DFT results

formula; symmetry; system; experimental value; method; result
W2Ta8Th5Ba10N30; I4/m, No. 87; -; -; r2SCAN meta-GGA; bulk modulus 138 GPa
Al4CuIr3; Im-3m, No. 229; -; -; r2SCAN meta-GGA; bulk modulus 221 GPa
LaF3; P6_3/mmc, No. 194; -; LaF3 (P-3c1): density = 6 g/cm³, cohesive energy = 6.13 eV per atom (heats of formation); r2SCAN meta-GGA; "density 5.92 g/cm³; cohesive energy 6.13 eV/atom"
half-Heusler SnCoTa; -; (210) surface, without spin polarization; -; DFT (PBEsol); surface energy 2.7 J/m2
Ga4Zn2PtRu2; I4/mmm, No. 139; -; -; r2SCAN meta-GGA; "shear modulus 61.8 GPa; Young's modulus 165 GPa"
FeV2O4; Fd-3m; -; volume = 10.79 Å³/atom (diffraction); r2SCAN meta-GGA; volume 10 Å³/atom
Ti2RuIr2Ge2; R3m; (11-20) surface; -; r2SCAN meta-GGA; surface energy 2.1 J/m2
MgF2; P2/m, No. 10; -; MgF2 (P42/mnm): formation enthalpy = -1123.4 kJ/mol (298 K); r2SCAN+rVV10; energy of formation -3.8 eV/atom
Sn9PbO20; P2/m, No. 10; -; -; r2SCAN+rVV10; "density 7.25 g/cm³; energy above competing phases 6 meV/atom; cohesive energy 4.90 eV/atom"
Mg18Ba5Ge13; P-62m, No. 189; -; -; r2SCAN meta-GGA; bulk modulus 50 GPa
Ti5Bi2O4; I4/mmm, No. 139; -; -; r2SCAN meta-GGA; "density 6.68 g/cm³; energy above competing phases 129 meV/atom; cohesive energy 5.53 eV/atom; states at Fermi level 0.46 per eV per atom"
KTi10O2N9; R-3m; -; -; r2SCAN meta-GGA; volume 10 Å³/atom